DFT results

Task: estimate the HSE06+D3(BJ) result for HfTiTe4 (P2/m).
Answer: mean atomic volume 26 Å3/atom

Q: What does HSE06 hybrid DFT give for GaB2P3 (P3m1)?
A: The mean atomic volume is 14 Å3/atom.

Task: estimate the DFT-LDA result for LuAl (Pm-3m).
Answer: mean atomic volume 20 Å3/atom

Q: What does r2SCAN meta-GGA give for Na5Ga2 intermetallic (R-3m)?
A: The mean atomic volume is 25 Å3/atom.

Task: estimate the MS-PBEl result for PdNi2InSb (palladium nickel indium antimonide) (P3m1).
Answer: mean atomic volume 16 Å3/atom

Q: What does vdW-DF3-opt1 give for Al2Si2S3O3 (P1)?
A: The mean atomic volume is 14 Å3/atom.

Task: estimate the BLYP result for TiIrCuAl intermetallic (F-43m).
Answer: mean atomic volume 15 Å3/atom

Q: What does r2SCAN meta-GGA give for ZnIr2Te4 (zinc iridium telluride) (Fd-3m)?
A: The mean atomic volume is 25 Å3/atom.

Task: estimate the SCAN+rVV10 result for TiNi2 (Fd-3m).
Answer: mean atomic volume 12 Å3/atom

Q: What does PET-MAD-S 1.6 (machine-learned potential) give for K2Mg2PAs (P4mm)?
A: The mean atomic volume is 26 Å3/atom.

Task: estimate the BEEF-vdW result for CaSnS2 (P4/mmm) (+3% biaxial strain in the (001) plane).
Answer: mean atomic volume 26 Å3/atom

Task: estimate the mBEEF result for Lu3SeP2 (Immm).
Answer: mean atomic volume 21 Å3/atom

Q: What does WC give for chalcopyrite AGSe (at a pressure of 1.5 GPa)?
A: The mean atomic volume is 24 Å3/atom.
Experimentally, AgGaSe2 (I-42d) at ambient pressure has a volume of 24.42 Å³/atom (diffraction).

Task: estimate the PET-OMAD-S (machine-learned potential) result for MoTaW4 intermetallic (Cmmm).
Answer: mean atomic volume 16 Å3/atom

Q: What does GGA-PBEsol give for L12 Ni3Co (Pm-3m)?
A: The mean atomic volume is 10 Å3/atom.

Task: estimate the PET-MAD-S 1.6+D3(BJ) (machine-learned potential) result for trigonal selenium (at a pressure of 4 GPa).
Answer: mean atomic volume 23 Å3/atom
In experiments on Se (P3121) at ambient pressure, the volume is 26.10 Å³/atom (diffraction).